DFT results

At the DFT-HSE06 level, AlMn2B2 MAB phase (+1% uniaxial strain along [100]) shows a mean atomic volume of 8.8 Å3/atom. Experiment gives unstrained AlMn2B2 (Cmmm) a volume of 9.35 Å³/atom (diffraction).

At the DFT-PBEsol level, Ga5AlN6 (R3) shows a mean atomic volume of 11.2 Å3/atom.